DFT results

Q: What does HSEsol give for α-alane (AlH3)?
A: The volume is 8.0 Å³/atom.
When AlH3 (Pnnm) is measured, the volume is 9.52 Å³/atom (293 K, diffraction).

Q: What does G0W0 from HSE06 give for SrMg3SiN4 in I4_1/a (at the r²SCAN equilibrium geometry)?
A: The calculated band gap is 4.60 eV.
Experimentally, it has a band gap of 3.9 eV.